TiTaAl (P6$_3$/mmc); EAM (force field); C$_{44}$ 12.12 GPa; Poisson's ratio (Hill) 0.391; longitudinal wave speed c$_L$ in a polycrystal 4.369 km s⁻¹; polycrystalline shear wave velocity 1.848 km s⁻¹; Debye temperature derived from elastic moduli 236.3 K
SrZrSb (I4/mmm); SevenNet-l3i5 (machine-learned potential); C$_{44}$ 20.89 GPa; Poisson's ratio (Hill) 0.281; longitudinal wave speed c$_L$ in a polycrystal 3.528 km s⁻¹; polycrystalline shear wave velocity 1.948 km s⁻¹; Debye temperature derived from elastic moduli 208.9 K
YScIn$_6$ (P4/mmm); PET-MAD-S 1.6 (machine-learned potential); C$_{44}$ 27.21 GPa; Poisson's ratio (Hill) 0.311; longitudinal wave speed c$_L$ in a polycrystal 3.465 km s⁻¹; polycrystalline shear wave velocity 1.815 km s⁻¹; Debye temperature derived from elastic moduli 210.9 K
Li$_4$NpO$_5$ (I4/m); r2SCAN; C$_{44}$ 68.37 GPa; largest local magnetic moment (spin contribution) 0.961 μB; Poisson's ratio (Hill) 0.232; longitudinal wave speed c$_L$ in a polycrystal 5.382 km s⁻¹; polycrystalline shear wave velocity 3.181 km s⁻¹; Debye temperature derived from elastic moduli 490.7 K
LiHfRhGe (F$\bar{4}$3m); r2SCAN; C$_{44}$ 103.7 GPa; Poisson's ratio (Hill) 0.301; longitudinal wave speed c$_L$ in a polycrystal 4.946 km s⁻¹; polycrystalline shear wave velocity 2.636 km s⁻¹; Debye temperature derived from elastic moduli 356.3 K
Fe$_9$Co$_2$Mn (P4/mmm); HSE06; C$_{44}$ -60.49 GPa; largest local magnetic moment (spin contribution) 3.976 μB
Ta$_2$Al (I4/mmm); PET-OMat-S (machine-learned potential); C$_{44}$ 92.36 GPa; Poisson's ratio (Hill) 0.312
KLiMnCl$_6$ (P312); PBEsol; C$_{44}$ 7.30 GPa; largest local magnetic moment (spin contribution) 2.762 μB; Poisson's ratio (Hill) 0.305; longitudinal wave speed c$_L$ in a polycrystal 3.318 km s⁻¹; polycrystalline shear wave velocity 1.758 km s⁻¹; Debye temperature derived from elastic moduli 198.5 K
Ti4CrMoPt2 (P4/mmm), on the lattice of Ti4CrMoCo2; PET-OMat-S (machine-learned potential); C$_{44}$ 77.05 GPa; Poisson's ratio (Hill) 0.368; longitudinal wave speed c$_L$ in a polycrystal 5.704 km s⁻¹; polycrystalline shear wave velocity 2.606 km s⁻¹; Debye temperature derived from elastic moduli 362.1 K
Hg$_3$Zn$_5$S$_6$Te$_2$ (P3m1); PET-OMAD-S (machine-learned potential); C$_{44}$ 16.34 GPa; Poisson's ratio (Hill) 0.350; longitudinal wave speed c$_L$ in a polycrystal 3.768 km s⁻¹; polycrystalline shear wave velocity 1.808 km s⁻¹; Debye temperature derived from elastic moduli 211.1 K
Bi2AsTe (R-3m); PET-OMat-S (machine-learned potential); C$_{44}$ 27.40 GPa; Poisson's ratio (Hill) 0.394; longitudinal wave speed c$_L$ in a polycrystal 2.891 km s⁻¹; polycrystalline shear wave velocity 1.209 km s⁻¹; Debye temperature derived from elastic moduli 130.5 K
Ag$_4$Zn$_3$ (I4/mmm); MACE-MPA-0 (machine-learned potential) (remark: doubtful: it relaxed to a cell whose proportions differ from the given one's by over 8%); C$_{44}$ 39.38 GPa; Poisson's ratio (Hill) 0.381; longitudinal wave speed c$_L$ in a polycrystal 3.382 km s⁻¹; polycrystalline shear wave velocity 1.485 km s⁻¹; Debye temperature derived from elastic moduli 196.1 K
Mo$_2$FePt$_9$ (P4/mmm); PET-OMat-S (machine-learned potential); C$_{44}$ 116.4 GPa; Poisson's ratio (Hill) 0.327; longitudinal wave speed c$_L$ in a polycrystal 4.374 km s⁻¹; polycrystalline shear wave velocity 2.220 km s⁻¹; Debye temperature derived from elastic moduli 298.1 K
Au3Ag (I4/mmm); EAM (force field); C$_{44}$ 48.43 GPa; Poisson's ratio (Hill) 0.405; longitudinal wave speed c$_L$ in a polycrystal 3.392 km s⁻¹; polycrystalline shear wave velocity 1.356 km s⁻¹; Debye temperature derived from elastic moduli 178.6 K
Mo3Al4 (I4/mmm); PET-OMAD-S (machine-learned potential); C$_{44}$ 113.4 GPa; Poisson's ratio (Hill) 0.372
Li$_3$Ge (Fm$\bar{3}$m); PBEsol; C$_{44}$ 46.52 GPa; Poisson's ratio (Hill) 0.205
ScAgSe$_2$ (P$\bar{4}$2$_1$m); SevenNet-0 (machine-learned potential); C$_{44}$ 20.97 GPa; Poisson's ratio (Hill) 0.328; longitudinal wave speed c$_L$ in a polycrystal 3.797 km s⁻¹; polycrystalline shear wave velocity 1.921 km s⁻¹; Debye temperature derived from elastic moduli 227.5 K
ordered MnSe$_{0.2}$Te$_{0.8}$ (I$\bar{4}$m2), using the Cd$_5$SeTe$_4$ cell parameters; r2SCAN; C$_{44}$ 18.76 GPa; largest local magnetic moment (spin contribution) 4.700 μB; Poisson's ratio (Hill) 0.294; longitudinal wave speed c$_L$ in a polycrystal 3.410 km s⁻¹; polycrystalline shear wave velocity 1.842 km s⁻¹; Debye temperature derived from elastic moduli 189.2 K
Fe$_7$Co (I4/mmm); SevenNet-0 (machine-learned potential); C$_{44}$ 97.18 GPa; Poisson's ratio (Hill) 0.290; longitudinal wave speed c$_L$ in a polycrystal 4.351 km s⁻¹; polycrystalline shear wave velocity 2.365 km s⁻¹; Debye temperature derived from elastic moduli 349.0 K
ScTi$_2$InN (P4/mmm); PET-OMat-S (machine-learned potential); C$_{44}$ 64.60 GPa; Poisson's ratio (Hill) 0.284; longitudinal wave speed c$_L$ in a polycrystal 6.175 km s⁻¹; polycrystalline shear wave velocity 3.394 km s⁻¹; Debye temperature derived from elastic moduli 448.8 K
face-centered cubic platinum; PBEsol; C$_{44}$ 78.45 GPa; Poisson's ratio (Hill) 0.393; longitudinal wave speed c$_L$ in a polycrystal 4.156 km s⁻¹; polycrystalline shear wave velocity 1.742 km s⁻¹; Debye temperature derived from elastic moduli 237.6 K; vs expt.: C44 76.5 GPa (single crystal, 300 K), Poisson's ratio 0.39 (298 K), longitudinal speed of sound 3.96 km/s (298 K), transverse speed of sound 1.67 km/s (298 K), Debye temperature 234 K (bulk value, not surface)
RbErS2 (P63/mmc); PET-OMat-S (machine-learned potential); C$_{44}$ 23.30 GPa; Poisson's ratio (Hill) 0.242; longitudinal wave speed c$_L$ in a polycrystal 4.011 km s⁻¹; polycrystalline shear wave velocity 2.339 km s⁻¹; Debye temperature derived from elastic moduli 257.1 K
W$_4$Fe (I4/m); MACE-MPA-0 (machine-learned potential); C$_{44}$ 110.2 GPa; Poisson's ratio (Hill) 0.336; longitudinal wave speed c$_L$ in a polycrystal 4.950 km s⁻¹; polycrystalline shear wave velocity 2.461 km s⁻¹; Debye temperature derived from elastic moduli 331.9 K
Sr2Rh4NiSn3 (P-4m2); MACE-MPA-0 (machine-learned potential); C$_{44}$ 18.68 GPa; Poisson's ratio (Hill) 0.389; longitudinal wave speed c$_L$ in a polycrystal 3.674 km s⁻¹; polycrystalline shear wave velocity 1.565 km s⁻¹; Debye temperature derived from elastic moduli 189.4 K
NbMo (Pm$\bar{3}$m); HSE06; C$_{44}$ 37.63 GPa; Poisson's ratio (Hill) 0.376; longitudinal wave speed c$_L$ in a polycrystal 5.788 km s⁻¹; polycrystalline shear wave velocity 2.583 km s⁻¹; Debye temperature derived from elastic moduli 341.2 K; vs expt.: Nb0.5Mo0.5 (alloy, bcc, Im-3m): Debye temperature 380 K (calorimetric)
Rh$_2$CoBi (I4/mmm); SevenNet-l3i5 (machine-learned potential); C$_{44}$ 51.12 GPa; Poisson's ratio (Hill) 0.390; longitudinal wave speed c$_L$ in a polycrystal 4.431 km s⁻¹; polycrystalline shear wave velocity 1.879 km s⁻¹; Debye temperature derived from elastic moduli 250.3 K
Ti$_5$Fe$_4$Rh (P4/mmm); SevenNet-0 (machine-learned potential); C$_{44}$ 6.87 GPa; Poisson's ratio (Hill) 0.444; longitudinal wave speed c$_L$ in a polycrystal 5.439 km s⁻¹; polycrystalline shear wave velocity 1.723 km s⁻¹; Debye temperature derived from elastic moduli 246.2 K
KLuFeCl$_6$ (P312); SevenNet-l3i5 (machine-learned potential); C$_{44}$ 6.71 GPa; Poisson's ratio (Hill) 0.354; longitudinal wave speed c$_L$ in a polycrystal 2.976 km s⁻¹; polycrystalline shear wave velocity 1.415 km s⁻¹; Debye temperature derived from elastic moduli 154.4 K
Pt2Cu2Ga (R-3m); PET-OMat-S (machine-learned potential); C$_{44}$ 28.47 GPa; Poisson's ratio (Hill) 0.359; longitudinal wave speed c$_L$ in a polycrystal 3.942 km s⁻¹; polycrystalline shear wave velocity 1.850 km s⁻¹; Debye temperature derived from elastic moduli 255.8 K
CaIrRhO$_6$ (P$\bar{3}$1m); SevenNet-l3i5 (machine-learned potential); C$_{44}$ 30.20 GPa; Poisson's ratio (Hill) 0.325; longitudinal wave speed c$_L$ in a polycrystal 4.588 km s⁻¹; polycrystalline shear wave velocity 2.338 km s⁻¹; Debye temperature derived from elastic moduli 330.8 K
Fe$_3$IrN (Pm$\bar{3}$m); PBEsol; C$_{44}$ 115.9 GPa; largest local magnetic moment (spin contribution) 2.183 μB; Poisson's ratio (Hill) 0.275; longitudinal wave speed c$_L$ in a polycrystal 5.883 km s⁻¹; polycrystalline shear wave velocity 3.278 km s⁻¹; Debye temperature derived from elastic moduli 493.3 K
SrSc$_2$HfO$_6$ (R$\bar{3}$); MACE-MPA-0+D3(BJ) (machine-learned potential); C$_{44}$ 55.98 GPa; Poisson's ratio (Hill) 0.276; longitudinal wave speed c$_L$ in a polycrystal 6.462 km s⁻¹; polycrystalline shear wave velocity 3.594 km s⁻¹; Debye temperature derived from elastic moduli 493.1 K